HSE gives Mg₅Cu₃ intermetallic (Cmmm, orthorhombic) (keeping the Mg₅Au₃ lattice) a calculated energy gap of 0.00 eV. vdW-DF3-opt2 predicts that HfAuLi2 (F-43m) has a calculated energy gap of 0.00 eV. HSE predicts that HfZrAs₂S₂ (Imm2, orthorhombic) has a calculated energy gap of 0.00 eV. HSE gives Na₄AuIBrCl (P2/m, monoclinic) (-0.8% axial strain in the [001] direction) a calculated energy gap of 2.88 eV. GW (G0W0 from PBEsol) gives Cu4SnSiS6 (Cm) (-3.6% biaxial strain in the (001) plane, other dimensions held) a calculated energy gap of 1.03 eV. Experimentally, unstrained Cu2Sn0.5Si0.5S3 (alloy, Cc) has a band gap of 1.4 eV. GGA-PBEsol predicts that CaPbCdO₂Cl₂ (Cm, monoclinic) has a calculated energy gap of 2.88 eV. HSE gives W₅Cr intermetallic (P4/mmm, tetragonal) a calculated energy gap of 0.00 eV. HSE predicts that Zn₂Pb₂Bi₃As (zinc lead bismuth arsenide) (C2, monoclinic) has a calculated energy gap of 0.00 eV. optB86b-vdW predicts that CuInSn intermetallic (P4₂/mmc, tetragonal) has a calculated energy gap of 0.00 eV. HSE predicts that BaPt₂Zn₂ intermetallic (I4/mmm, tetragonal) (pressure: 3 GPa) has a calculated energy gap of 0.00 eV. HSE predicts that PtCu intermetallic (Pmma, orthorhombic) has a calculated energy gap of 0.00 eV. WC predicts that Ba₂CaLaSb₂ (barium calcium lanthanum antimonide) (P4̄m2, tetragonal) has a calculated energy gap of 0.00 eV. rVV10 gives Bi₂Te₂Se (C2/m, monoclinic) (remark: doubtful: the gap is so narrow that the bands may be crossed or inverted) a calculated energy gap of 0.08 eV. When Bi2Te2Se (R-3m) is measured, the band gap is 0.3 eV. HSE gives Ti2V2C3 (I4/mmm) a calculated energy gap of 0.00 eV. WC predicts that TaNb3C2As2 (P3m1) has a calculated energy gap of 0.00 eV. MVS gives BaTeI (Immm) a calculated energy gap of 1.54 eV. DD-RSH-CAM predicts that SrZn₂F₆ (strontium zinc fluoride) (P3̄1m, trigonal) (+2% axial strain along [11̄00] at fixed cross-section) has a calculated energy gap of 11.63 eV. HSE gives TiMnAu4 (C2/m) a calculated energy gap of 0.00 eV. HSE predicts that TiTaW₆ intermetallic (Amm2, orthorhombic) has a calculated energy gap of 0.00 eV. DFT-LDA gives Ag₂Al₂Se₃S (C2, monoclinic) a calculated energy gap of 1.26 eV. DFT-LDA gives MoRuIrO₆ (molybdenum ruthenium iridium oxide) (P3m1, trigonal) a calculated energy gap of 0.00 eV. rev-vdW-DF2 gives ScZr2ZnN (P4/mmm) a calculated energy gap of 0.00 eV. HSE12s+SOC gives IrCu₅ intermetallic (R32, rhombohedral) a calculated energy gap of 0.00 eV. HSE gives ZnSiPSb (Cc, monoclinic) (-1.5% (001) biaxial strain) a calculated energy gap of 1.51 eV.